Simulation summary

compound, space group, case, method, remark, result, experimental value
Co2NiGa2, I4/mmm, "double counting: fixed, bands: r2scan, kelvin: 600", r2SCAN+DMFT at 600 K with a fixed double counting, -, share of the density of states projected onto magnetic ions at the poorer gap edge in dynamical mean-field theory (0 if there is no gap or a wide band sets it) 0.00 %, -
Rb2CuFeCl6, Fm-3m, -, r2SCAN+U+rVV10, -, site magnetic moment (max.) 3.91 μ_B; magnetization 0.00 T; E(lowest non-FM order) − E(FM) -71 meV per magnetic atom, -
NaNi4O8, C2/m, -, r2SCAN, -, rigidity modulus 67 GPa; Young's modulus 174 GPa, -
Ti2NbMo, Imm2, -, r2SCAN, -, rigidity modulus 51 GPa; Young's modulus 137 GPa, -
gallium niobate, C2/m, -, r2SCAN, -, incompressibility 188 GPa, -
MnMoN2, Pbcm, -, r2SCAN, -, site magnetic moment (max.) 3.81 μ_B; magnetization 0.00 T; E(lowest non-FM order) − E(FM) -306.7 meV per magnetic atom, -
boron oxide-I, -, -, r2SCAN+rVV10, -, static k value 5, B2O3 (amorphous): static permittivity 3.2 (trace sodium oxide impurity)
vanadium ditelluride, P-3m1, -, r2SCAN+rVV10, -, site magnetic moment (max.) 1.57 μ_B; magnetization 0.00 T; spin polarization ratio at the Fermi energy (absolute value) 0.00 %; E(lowest non-FM order) − E(FM) -6 meV per magnetic atom, -
Fe3Ga5O12, P-3m1, transition: Néel, r2SCAN fit to orders, -, Curie-Weiss temperature from energy mapping -1602 K, -
BeGaSiP3, I-42d, -, r2SCAN+rVV10, -, volumetric mass density 3.12 g/cc; formation energy ΔE_cp relative to the most competing phases 16 meV atom⁻¹; cohesive energy 4.19 eV/atom, -
Sr2Pr2FeGa2ReO12, C2/c, -, r2SCAN, 4f moments left out, site magnetic moment (max.) 3.82 μ_B; magnetization 0.00 T; E(lowest non-FM order) − E(FM) -94 meV per magnetic atom, -
Mn2CoSi, P4/nmm, -, r2SCAN, -, E_f -0.3 eV/atom, -
Ca3Ti3Cu4, P63/m, -, r2SCAN, -, volumetric mass density 3.93 g/cc; formation energy ΔE_cp relative to the most competing phases 308 meV atom⁻¹; cohesive energy 3.39 eV/atom; DOS at E_F 0.66 per eV per atom, -
Cr3S4, Fd-3m, -, r2SCAN, -, average volume per atom 18 Å³ per atom, Cr3S4 (C2/m): volume 15.71 Å³/atom (diffraction)
Co3In3P4, Fm-3m, -, r2SCAN+rVV10, -, computed energy gap 0.0 eV, -
CaLaO2, P-3m1, -, r2SCAN, -, E_f -3.1 eV/atom, -
V2WO7, P63/mmc, -, r2SCAN+U+rVV10, -, average volume per atom 12 Å³ per atom, -
Mn3Ge, Pm-3n, (111) surface, r2SCAN, -, work function Φ 4.1 eV, -
silver niobate, C2/m, -, r2SCAN, -, average volume per atom 14 Å³ per atom, "AgNbO3 (Pbcm): volume 12.15 Å³/atom (292 K, diffraction)"
MgIBr, P3m1, -, diffusion Monte Carlo on cohesion (with LDA's fixed nodes), -, atomisation energy per atom calculated with diffusion QMC 2.92 eV/atom, -
YV6S8, R-3, -, PBEsol, -, rigidity modulus 26 GPa; Young's modulus 72 GPa, -
MnCo3Ga4, I4/mmm, "double counting: fixed, bands: pbesol, kelvin: 600", PBEsol+DMFT at 600 K with a fixed double counting, -, share of the density of states projected onto magnetic ions at the poorer gap edge in dynamical mean-field theory (0 if there is no gap or a wide band sets it) 0.00 %, -
ThNi5, P6/mmm, -, r2SCAN, -, incompressibility 173 GPa, -
Nb2VMn6, Cm, -, r2SCAN, -, incompressibility 88 GPa, -